DFT results

PBEsol predicts that rhombohedral CaFe₂HfO₆ (space group #155) (at 6 gigapascals) has a cell parameter a of 5.253 Å, a lattice parameter c of 11.85 Å, a ρ of 7.501 g/cc, an average nearest-neighbor distance ⟨dNN⟩ of 1.923 Å, a minimum first-shell coordination distance d_min of O of 1.860 Å and a longest O bond length in the first coordination shell of 2.024 Å.
PBEsol gives Cu4PbP10 (space group R3m) a ρ of 4.695 g/cc, an average nearest-neighbor distance ⟨dNN⟩ of 2.239 Å, a cell parameter a of 7.288 Å, a lattice parameter c of 17.79 Å and a mean Pb-site bond distance (CN = 6) of 2.908 Å.
r2SCAN predicts that trigonal W₃Mo₅N₈ (space group #156) (at 6 gigapascals) has a cell parameter a of 2.834 Å, a lattice parameter c of 22.87 Å, a ρ of 11.93 g/cc, an average nearest-neighbor distance ⟨dNN⟩ of 2.145 Å, a minimum first-shell coordination distance d_min of W of 2.118 Å and a longest W bond length in the first coordination shell of 2.243 Å.
r2SCAN gives antifluorite magnesium silicide a minimum optical phonon frequency ω_min at the Γ point (imaginary modes negative) of 266.5 cm⁻¹.
PBEsol predicts that tetragonal In₂GaBAs₄ (space group #82) (-1% isotropic strain within the (100) plane) has a hole conductivity effective mass (directional harmonic mean) of 0.084 m₀, a strain energy of 1.781 meV per atom and a mean in-plane stress σ∥ (positive = tensile) of -1.193 GPa.
PBE gives rhombohedral MgZn₄S₃Se₂ (space group #160) (uniaxial ε_[1-100] = +2.4%, ε⊥ = 0) an electron effective mass m* of 0.14 m₀.
rev-vdW-DF2 gives orthorhombic Ba₂ScNbO₆ (space group #25) a hole conductivity effective mass (directional harmonic mean) of 1.695 m₀.
r2SCAN predicts that MgZnO2 (space group P3m1) has a configurational energy (P-3m1 ordering taken as zero) of -0.774 meV per atom.
PBE predicts that orthorhombic WMo₃ (space group #65) ([010] axis strained uniaxially by -3%) (remark: doubtful) has an average electron speed at the Fermi level of 7.237 10⁵ m/s.
PBE gives WZ gallium arsenide a volume of 23.8 A^3/atom. Measurements on GaAs (F-43m) find a volume of 22.59 Å³/atom (diffraction).
PET-OMat-S (machine-learned potential) predicts that alarsite (aluminum arsenate) ([0001] axis strained uniaxially by -1.6%) has a volume of 14.5 A^3/atom. Experiment gives unstrained AlAsO4 (P3121) a volume of 13.68 Å³/atom (diffraction).
PET-OMat-S (machine-learned potential) gives monoclinic Ga₄Al₂P₃As₃ (space group #8) a B0 of 69 GPa.
PBE+U predicts that orthorhombic CsRb₂EuBi₄ (space group #63) has a highest spin moment of any atom of 6.770 μ_B.
PBE+U gives orthorhombic Mn₂BiVO₆ (space group #63) a magnetic moment per atom of 0.00 μB/atom.
PBEsol predicts that BaSrTi2O6 (space group P4/mmm) (+2.4% biaxial strain in the (110) plane) has a calculated lowest direct band-gap energy E_dir of 1.751 eV. Experiment gives BaSrTi2O6 (alloy, Pm-3m) a smallest direct gap of 3.96 eV (film, optical transmittance).
PBEsol gives ZnS (space group P63/mmc) a calculated lowest direct band-gap energy E_dir of 1.782 eV. In the lab, ZnS (β, F-43m) shows a band gap of 3.54 eV (300 K).
PBEsol predicts that an atomically thin sheet of bismuth telluride (ε = +3% along the shortest lattice translation, zero transverse strain) has an average nearest-neighbor distance ⟨dNN⟩ of 3.083 Å, a geometric thickness (center to center of the outermost atoms) of 7.384 Å, a minimum first-shell coordination distance d_min of Te of 3.045 Å and a longest Te bond length in the first coordination shell of 3.242 Å.
PBEsol gives trigonal MoPtTe₄ (space group #164) a ρ of 8.989 g/cc, an average nearest-neighbor distance ⟨dNN⟩ of 2.705 Å, a cell parameter a of 3.854 Å, a lattice parameter c of 11.51 Å and a mean Mo-site bond distance (CN = 6) of 2.758 Å.
PBEsol+SOC gives rock-salt SnTe (space group Fm-3m) a volume of 31.1 A^3/atom. When SnTe (Fm-3m) is measured, the volume is 31.45 Å³/atom (diffraction).
PBEsol gives rhombohedral Cd₅S₃Se₂ (space group #160) (+1% isotropic strain within the (0001) plane) an electron effective mass m* of 0.08 m₀.
r2SCAN+rVV10 predicts that hexagonal SiGe (space group #187) has a calculated Eg of 0.31 eV. As measured, Si0.5Ge0.5 (alloy, amorphous) has an optical gap of 1.45 eV (film, hydrogenated a-Si,Ge:H, about 50 at.% Ge, glow discharge, Tauc plot).
PBE gives TiMoSi4 (space group F222) (+4.5% uniaxial strain along [001], other dimensions held) a calculated Eg of 0.00 eV.
r2SCAN predicts that monoclinic Cd₃ZnS₄ (space group #8) ([100] axis strained uniaxially by +1.2%) has a hole conductivity effective mass (directional harmonic mean) of 0.430 m₀, a strain energy of 0.558 meV per atom and a σ_uniaxial (tensile > 0) of 0.698 GPa.
r2SCAN predicts that orthorhombic ZrP₂S₆ (space group #43) has a calculated lowest direct band-gap energy E_dir of 2.437 eV.